Simulation summary

| formula | symmetry | case | method | remark | result | experiment |
|---|---|---|---|---|---|---|
| Cs2GeSe3 | C2/m, #12 | neutral V_{Ge} defect, 36 atoms per supercell | HSE06 hybrid DFT | - | calculated largest energy gap near the Fermi level 2.317 eV; calculated HOMO-LUMO energy gap ΔEHL 2.317 eV | - |
| MgZn3Te4 | Amm2 | Cd substituting for Zn (site 1 of 2), 5.56% Cd | HSE12s | - | calculated largest energy gap near the Fermi level 2.264 eV; calculated HOMO-LUMO energy gap ΔEHL 2.264 eV | undoped MgZn3Te4 (alloy, F-43m): band gap 2.4 eV (UV-vis-NIR transmittance) |
| Na2GeHfSe4 | P2/m, #10 | Al_{Ge} defect, 1 of 4 replaced | DFT (PBEsol) | - | calculated largest energy gap near the Fermi level 0.655 eV; calculated HOMO-LUMO energy gap ΔEHL 0.000 eV | - |
| Zn2HgCd3Se6 | Cm, #8 | neutral V_{Cd} defect (site 2 of 3), 36 atoms per supercell | HSE06 hybrid DFT | doubtful: the moment doesn't fit the electron count, so bands are partly filled on this k-mesh | calculated largest energy gap near the Fermi level 1.226 eV; calculated HOMO-LUMO energy gap ΔEHL 0.000 eV; net magnetic moment of the simulation cell (spin only) 1.248 Bohr magnetons; maximum site-projected spin moment 0.251 Bohr magnetons | - |
| ZrBaO3 | I4/mcm, #140 | Cr_{Zr} defect, 1 of 8 replaced | DFT (PBEsol) | - | calculated largest energy gap near the Fermi level 1.306 eV; calculated HOMO-LUMO energy gap ΔEHL 0.000 eV | undoped ZrBaO3 (perovskite, Pm-3m): band gap 5.0 eV (powder, optical spectroscopy) |
| yavapaiite-type ZrBaP2O8 | - | S_{O} defect (site 2 of 3), 1 of 32 replaced | r2SCAN meta-GGA | - | calculated largest energy gap near the Fermi level 4.199 eV; calculated HOMO-LUMO energy gap ΔEHL 4.199 eV | - |
| In3Ga5P8 | Cm | neutral Ga interstitial, 48-atom cell | r2SCAN meta-GGA | doubtful | calculated largest energy gap near the Fermi level 0.968 eV | - |
| InCuSi2O6 | R3, #146 | Cd_{Cu} defect, 1 of 4 replaced | HSE06 hybrid DFT | doubtful | calculated largest energy gap near the Fermi level 1.441 eV | - |
| PdSO4 | C2/c, #15 | Te_{S} defect, 1 of 8 replaced | DSH | - | calculated largest energy gap near the Fermi level 5.121 eV; calculated HOMO-LUMO energy gap ΔEHL 5.121 eV | - |
| AlNaSe2 | C2/m, #12 | neutral V_{Se} defect (3-fold site), 32 atoms per supercell | DD-PBE0 | - | calculated largest energy gap near the Fermi level 3.785 eV; calculated HOMO-LUMO energy gap ΔEHL 3.785 eV | - |
| In2TeSe | P3m1, #156 | - | r2SCAN+rVV10 | - | calculated largest energy gap near the Fermi level 0.539 eV; calculated HOMO-LUMO energy gap ΔEHL 0.539 eV | - |
| CuBSSe | I212121 | Br substituting for S, 1 in 8 | HSE06 hybrid DFT | - | calculated largest energy gap near the Fermi level 1.479 eV; calculated HOMO-LUMO energy gap ΔEHL 0.000 eV | - |